NaBrF2 in R-3m (at 5 GPa) was studied in PBE0, where its theoretical E$_g$ (direct) equals 3.587 eV. Within HSE, orthorhombic Al$_2$O$_5$Si in Cmcm, orthorhombic is found to have a theoretical E$_g$ (direct) of 7.711 eV, a hole effective mass m$_h$* harmonically averaged over directions of 1.953 mₑ, a VRH shear modulus G of 129.8 GPa, a Young's modulus E in the Hill approximation of 329.6 GPa, a Poisson's ratio from the Hill-averaged bulk and shear moduli of 0.270 and a longitudinal wave speed c$_L$ in a polycrystal of 10.60 km s⁻¹. When Al2O5Si (Pnma) is measured, the band gap is 9.1 eV (single crystal, XPS valence edge plus core-level electron energy loss onset). When Al2O5Si (andalusite, Pnnm) is measured, the longitudinal speed of sound is 9.668 km/s (single crystal, 298 K, Hill average from single-crystal elastic constants, Brillouin scattering). When Al2O5Si (sillimanite, Pnma) is measured, the shear modulus is 92.9 GPa, the Young's modulus is 235.9 GPa and the Poisson's ratio is 0.271 (single crystal, 298 K, Hill average from single-crystal elastic constants, Brillouin scattering).